Calculated properties

Experimentally, SnGeS3 (P21/c) has a volume of 24.47 Å³/atom (diffraction). SnGeS3 (space group P-31m) was studied in r²SCAN+rVV10, where its volume equals 23 Å³/atom.

orthorhombic ordered Hg₀.₇₅Zn₀.₂₅S (space group Amm2, no. 38) was studied in Stillinger-Weber (force field), where its volume equals 24 Å³/atom.